Calculated properties

Sc$_{2}$InN$_{3}$ [Immm], (010) facet, 4.5 Å thick by LDA => ionization potential (IP) 4.46 eV
Al3InSb4 [P-43m] by r2SCAN => excess enthalpy over a mechanical mixture of F-43m InSb and F-43m AlSb 6.962 meV/atom
VNbS4 [Pm], sheet, 2 layers by PBE+D3(BJ) => net magnetization 0.27 Bohr magnetons per atom
lithium cobaltate [P4/mmm, No. 123] by optB88-vdW => density of states within about 0.4 eV of the Fermi energy 0.705 states/eV per atom, spin polarization ratio near the Fermi energy -54.40 %, maximum spin magnetic moment on a single atom 1.807 Bohr magnetons
SnSb [I-4m2], (100) surface, 14.9 Å film by AM05 (remark: doubtful: it includes the strain energy of another functional's geometry) => specific surface energy 0.32 J/m²
PdSr$_{2}$O$_{3}$ [Immm], (001) facet, 19.1 Å thick by HSE06@PBE => E$_{vac}$ − E$_{CBM}$ 2.08 eV
InCu$_{2}$ScO$_{4}$ [P-3m1], $\mathrm{Zn_{In}}$, -1% (0001) epitaxial strain, dopant fraction 1/4 by PBEsol (remark: doubtful) => net magnetic moment of the simulation cell (spin only) 1 Bohr magnetons
rock-salt SrTe, (110) facet, 11.7 Å thick by HSEsol => calculated minimum direct band gap 2.074 eV [lab value: bulk SrTe (Fm-3m): smallest direct gap 3.6 eV (optical spectroscopy)]
ordered Ge$_{0.5}$Si$_{0.5}$C [R3m], $\mathrm{Al_{Si}}$, 1 in every 7 substituted by PET-OMAD-S (machine-learned potential) => substitution energy E$_{sub}$ 0.38 eV
ordered WGe$_{0.5}$Si$_{1.5}$ [P2/m], $\mathrm{Sb_{Ge}}$, 1 in every 4 substituted by PBEsol => substitution energy E$_{sub}$ 1.76 eV
NiCuAl3 [P3m1], (11-20) surface, 6.1 Å film by PBEsol => density of states within about 0.2 eV of the Fermi energy 0.360 states/eV per atom
melilite-type La$_{2}$Si$_{3}$N$_{4}$O$_{3}$, (100) facet, 3.9 Å thick by HSE03 => calculated band-gap energy 3.46 eV